Al2BeSe4 (space group I-42m) | HSE06 | calculated energy band gap: 3.36 eV
AlAuSi2As4 (space group I-4) | HSE06 | calculated energy band gap: 1.22 eV
ReW2BaN6 (space group Amm2) | r2SCAN | calculated energy band gap: 0.00 eV
ordered Mg0.5Zn0.5S (space group P3m1) | r2SCAN | calculated energy band gap: 3.05 eV
Ta4PdCs6Cl4F24 (space group P-1) | r²SCAN+rVV10 | calculated energy band gap: 2.04 eV
ReVFeSr3O9 (space group P-3m1) | r2SCAN | calculated energy band gap: 0.00 eV
chalcopyrite AgAlSe2 (space group I-42d) | HSE06 | calculated energy band gap: 2.31 eV; vs measured: band gap 2.55 eV
ZnGa2GeAs4 (space group I-42m) | HSE06 | calculated energy band gap: 1.18 eV
Te2O5 (space group Pna21) | HSE06 | calculated energy band gap: 3.24 eV
ZnCuGePN4 (space group I-4) | HSE06 | calculated energy band gap: 2.62 eV
MgAlPS (space group R3m) | r2SCAN | calculated energy band gap: 2.56 eV
IrTmTe (space group F-43m) | HSE06 (remark: 4f levels left out) | calculated energy band gap: 0.00 eV
Nb4LaSr2SbO8 (space group P21/m) | HSE06 | calculated energy band gap: 0.34 eV
Sc2RuN (space group I4mm) | r2SCAN | calculated energy band gap: 0.00 eV
Ag4Lu (space group I4/m) | r2SCAN | calculated energy band gap: 0.00 eV
TlDySe2 (space group R-3m) | HSE06 (remark: 4f levels left out) | calculated energy band gap: 1.70 eV
ZnMgLi2As2 (space group P-4m2) | DD-RSH-CAM with spin-orbit coupling | calculated energy band gap: 1.86 eV
Mg6GeO8 (space group Fm-3m) | HSE06 | calculated energy band gap: 6.23 eV
WSb2O6 (space group P-1) | HSE06 | calculated energy band gap: 2.46 eV; vs measured: WSb2O6 (P-1): band gap 2.38 eV (nanostructure, UV-vis absorption edge of a suspension)
IrAlMgS4 (space group Imma) | r2SCAN | calculated energy band gap: 1.53 eV
WMn2Si (space group Fm-3m) | PBEsol | calculated energy band gap: 0.00 eV
BiRbF4 (space group Pnma) | DD-r²SCANH with spin-orbit coupling | calculated energy band gap: 7.45 eV
BiAl3HgSb2Te (space group Pmm2) | r²SCANh | calculated energy band gap: 0.27 eV
LuNdF6 (space group P321) | r2SCAN (remark: 4f levels left out) | calculated energy band gap: 8.46 eV
Mg3TeSe2 (space group Cc) | DD-RSH-CAM with spin-orbit coupling | calculated energy band gap: 3.89 eV
V2Nb2TiO6 (space group Cmcm) | r²SCAN+U | calculated energy band gap: 1.21 eV
CsNa2Be6B5O15 (space group C2) | HSE06 | calculated energy band gap: 6.19 eV
SrAs (space group P-62m) | r2SCAN | calculated energy band gap: 0.34 eV
Pd2K2Ge (space group Immm) | r2SCAN | calculated energy band gap: 0.00 eV
Mg3Sn6As8 (space group P4332) | HSE06 | calculated energy band gap: 1.36 eV
Be3Te5 (space group P42/nnm) | r²SCAN+rVV10 | calculated energy band gap: 0.66 eV
Cu2O (space group P6422) | HSE06 | calculated energy band gap: 0.10 eV; vs measured: Cu2O (Pn-3m): band gap 2.02 eV